Simulation summary

Formula & Symmetry & Method & Volume per atom [Å^3/atom] & expt. \\
\hline
SnGe6S5Te2 & Imm2 & PET-OMat-S (machine-learned potential) & 24.2 & - \\
Zr3TiO8 & Pm & r²SCAN & 13.7 & - \\
Zr4Ta4Rh & I4/mmm & HSE12s & 19.3 & - \\
V2CS2 & P-3m1 & rVV10 & 13.9 & - \\
Cu2HgGeTe2S2 & Pmn2_1 & r²SCAN & 24.2 & - \\
LuAg2O4 & I4_1/a & SevenNet-0 (machine-learned potential) & 12.3 & - \\
Ga3AlNP3 & Cm & r²SCAN & 18.1 & - \\
RbIF & Fmmm & SevenNet-l3i5 (machine-learned potential) & 31.6 & - \\
HfSeTe & P2_1/m & rev-vdW-DF2 & 28.0 & - \\
Cs2Tl3IBr4 & Cm & r²SCAN & 43.4 & - \\
MgHgZnCdS4 & Pm & r²SCAN & 23.3 & - \\
ferroelectric lithium metaniobate & - & mBEEF & 10.5 & volume 10.62 Å³/atom (293 K, diffraction) \\